According to DFT-PBE, trigonal CSi3O8 in P3m1 (remark: doubtful) has a directionally averaged hole effective mass (harmonic mean) of 1.429 m_e. When PbHfO3 (perovskite, Pbam) at ambient pressure is measured, the band gap is 3.4 eV (optical measurement). At the PBEsol0 level, cubic PbHfO3 in Pm-3m (at 4 GPa, started as Pm-3m) shows a calculated min. direct gap of 4.133 eV. According to DFT-HSE06, orthorhombic LiMnF3 in Pccn has a net spin moment of 1.00 Bohr magnetons per atom. At the DFT-PBEsol level, cubic V6GaSn in Pm-3 (collinear AFM, moments changing sign from one (111) plane to the next) shows a density of electronic states g(E) within roughly 0.2 eV on either side of the Fermi level of 1.658 states/eV per atom, a maximum local spin moment of 0.002 Bohr magnetons and an energy relative to the ferromagnetically initialized configuration of 1.36 meV per V atom. According to rev-vdW-DF2, orthorhombic FePdAsCl in Pmm2 has a calculated energy band gap of 0.00 eV. According to AM05, tetragonal HfTi3O8 in P-4m2 has a cell volume per atom of 10.0 A^3/atom. At the DFT-r2SCAN level, trigonal CoNi2Cu in P3m1 shows a density of electronic states g(E) within roughly 0.2 eV on either side of the Fermi level of 0.945 states/eV per atom, a mean carrier speed at the Fermi energy of 3.124 10⁵ m/s, a spin polarisation near the Fermi level of -69.96 % and a maximum local spin moment of 1.907 Bohr magnetons. Measurements on unstrained In0.4Ga0.6As (alloy, F-43m) find a highest zone-centre phonon of 260 cm⁻¹ (far-infrared reflectivity). According to GFN1-xTB (tight binding), rhombohedral In2Ga3As5 in R3m (in the In2Ga3P5 lattice) (remark: without LO-TO splitting) has a maximum zone-center phonon frequency (no LO-TO splitting) of 282 cm⁻¹.